First-principles data

| Compound | Symmetry | Case | Functional | Remark | Result | measured |
|---|---|---|---|---|---|---|
| TiGe | P6_3/mmc | - | DFT (PBE) | - | volume 21.7 Å³ per atom | - |
| Al6WTa | P4/mmm | - | DFT (PBEsol) | - | density of states within about 0.2 eV of the Fermi level 0.595 states/eV per atom | - |
| potassium plumbate (K2PbO3) | Cmcm | - | SevenNet-0 (machine-learned potential) | - | lowest optical phonon at the zone centre (negative if imaginary) -97.30 cm⁻¹ | - |
| RuTiO3 | R3c | under uniaxial strain of -1% in the [0001] direction | r2SCAN meta-GGA | - | lattice constant a 4.905 Å; lattice constant c 14.79 Å; density 6.366 g/cm³; mean distance to the nearest neighbour 1.960 Å; shortest distance from Ti to its first shell of neighbours 1.937 Å; longest distance from Ti to its first shell of neighbours 2.107 Å | - |
| Nb3CN2 | Pmmn | - | WC | - | density of states within about 0.4 eV of the Fermi level 0.456 states/eV per atom | - |
| MoPAs | Cm | under uniaxial strain of +0.8% in the [100] direction | r2SCAN meta-GGA | - | calculated band gap 0.00 eV | - |
| BiSb3Se4Te2 | Pm | +1.5% biaxial strain in the (001) plane | TPSS | doubtful: the gap is so narrow that the bands may be inverted | mean electron mass 0.12 electron masses | - |
| WO3 | Pm-3m | +2% uniaxial strain along [001], other dimensions held | rev-vdW-DF2 | - | lowest optical phonon at the zone centre (negative if imaginary) -360.2 cm⁻¹ | - |
| LiH2N | I-4 | - | vdW-DF-C09 | - | volume 7.8 Å³ per atom | volume = 8.13 Å³/atom (diffraction) |
| TiVHfO6 | P3m1 | - | DFT-LDA | - | energy of formation -3.15 eV per atom | - |
| H4NF | P6_3mc | - | DFT (PBE) | - | static permittivity 4.2 | - |
| RuCoSi4 | P4/mmm | at 16 GPa | DFT (PBE) | - | volume 12.9 Å³ per atom | - |
| LaPt4In | F-43m | -0.5% biaxial strain in the (001) plane | MACE-MPA-0 (machine-learned potential) | - | energy relative to the unstrained cell 0.505 meV/atom; mean in-plane stress, positive in tension -0.843 GPa | - |
| Hg5CoO6 | P3m1 | - | DFT-LDA | - | density of states within about 0.4 eV of the Fermi level 0.353 states/eV per atom; spin polarisation near the Fermi level -67.59 %; largest spin moment on one atom 2.395 μB | - |
| IrMoSi | F-43m | - | DFT (PBE) | - | bulk modulus 219 GPa | - |
| Hg3S2Se | P3m1 | at a pressure of 3 GPa | Stillinger-Weber (force field) | - | bulk modulus 72 GPa | - |
| FeVP | F-43m | - | SCAN | - | energy of formation -0.71 eV per atom | - |
| IrTi3Si4 | Pm | ε_biax = -1.6% in the (001) plane | r2SCAN meta-GGA | - | volume 14.2 Å³ per atom | - |
| ω-titanium | - | ε_biax = -1.6% in the (11-20) plane | DFT (PBE) | - | lowest optical phonon at the zone centre (negative if imaginary) 140.7 cm⁻¹ | - |
| ScPb2SbO6 | Fm-3m | - | HSE06 hybrid DFT | - | calculated band gap 4.05 eV | - |
| BiAg3 | Pm-3m | - | optB88-vdW | doubtful: it includes the strain energy of another functional's geometry | energy of formation 0.08 eV per atom | - |
| Mo3NbS8 | P-6m2 | under uniaxial strain of +0.75% in the [0001] direction | PBE+D3(BJ) | - | calculated band gap 0.00 eV | - |
| SnGe | C2/m | ε_biax = +3% in the (010) plane | rSCAN | - | calculated band gap 0.00 eV | - |
| Mo3SiC4 | P-43m | - | DFT (PBEsol) | - | volume 12.0 Å³ per atom | - |